DFT results

DFT-PBEsol gives Ca2AuZn3 (R-3m) an E_f of -0.41 eV per atom.
PET-OMAD-S (machine-learned potential) gives Al4Pt2GaSi (P-6m2) an E_f of -0.36 eV per atom.
DFT-PBEsol gives YSc2InN4 (Pmm2) an E_f of -1.43 eV per atom.
SCAN+rVV10 predicts that Hf2ZrGeO8 (C222) has an E_f of -3.33 eV per atom.
DFT-PBEsol gives TaW5Nb2 (I4/mmm) an E_f of -0.08 eV per atom.
DFT-PBEsol predicts that AuSn (P21/m) has an E_f of -0.19 eV per atom. Experiment gives AuSn (P63/mmc) a formation enthalpy of -30.5 kJ/mol (at 273 K, by metal solution calorimetry).
hybrid DFT (HSE06) predicts that Cu2ZrS3 (C2/m) has an E_f of -1.05 eV per atom.
rVV10 predicts that Cl3F (Cmc21) has an E_f of -0.39 eV per atom.